According to SevenNet-l3i5 (machine-learned potential), BaAlGaO$_3$F$_2$ in P$\bar{6}$2c (remark: without LO-TO splitting) has a highest-frequency Γ mode without LO–TO splitting of 747 cm-1.
According to PET-MAD-S 1.6 (machine-learned potential), MoC$_2$ in P6$_2$22 (remark: without LO-TO splitting) has a highest-frequency Γ mode without LO–TO splitting of 724 cm-1.
At the GGA-PBEsol level, NbN in Fm$\bar{3}$m (remark: without LO-TO splitting) shows a highest-frequency Γ mode without LO–TO splitting of 409 cm-1.
In experiments on unstrained SiSe2 (bulk chain structure of edge-sharing tetrahedra, Ibam), the highest zone-centre phonon is 515 cm⁻¹ (Raman). At the GGA-PBEsol level, SiSe$_2$ in P3$_1$21 (-1% (0001) biaxial strain) (remark: without LO-TO splitting) shows a highest-frequency Γ mode without LO–TO splitting of 432 cm-1.
According to PET-OMAD-S (machine-learned potential), ZrTiSiGe in Pmmm (remark: without LO-TO splitting) has a highest-frequency Γ mode without LO–TO splitting of 345 cm-1.
At the r²SCAN level, AlLa in Pm$\bar{3}$m (remark: without LO-TO splitting) shows a highest-frequency Γ mode without LO–TO splitting of 190 cm-1.
According to MACE-MPA-0+D3(BJ) (machine-learned potential), InGaS2 in P-6m2 (on the lattice of InGaSe2) (remark: without LO-TO splitting) has a highest-frequency Γ mode without LO–TO splitting of 293 cm-1.
Experiment gives Bi2Se3 (R-3m) a highest zone-centre phonon of 174.5 cm⁻¹ (single crystal, Raman scattering). At the optB88-vdW level, rhombohedral Bi$_2$Se$_3$ in R$\bar{3}$m (remark: without LO-TO splitting) shows a highest-frequency Γ mode without LO–TO splitting of 175 cm-1.
According to SevenNet-0 (machine-learned potential), PtS in P4$_2$/mmc (+1% (001) biaxial strain) (remark: without LO-TO splitting) has a highest-frequency Γ mode without LO–TO splitting of 398 cm-1.
According to PET-OMat-S (machine-learned potential), SrHfSb$_2$S$_2$ in P4mm (remark: without LO-TO splitting) has a highest-frequency Γ mode without LO–TO splitting of 274 cm-1.
According to GGA-PBEsol, L12 Co$_3$Pt (pressurized to 20 GPa) (remark: without LO-TO splitting) has a highest-frequency Γ mode without LO–TO splitting of 273 cm-1.
According to PET-OMAD-S (machine-learned potential), InAlO$_3$ in P6$_3$/mmc (-1% (10$\bar{1}$0) biaxial strain) (remark: without LO-TO splitting) has a highest-frequency Γ mode without LO–TO splitting of 772 cm-1.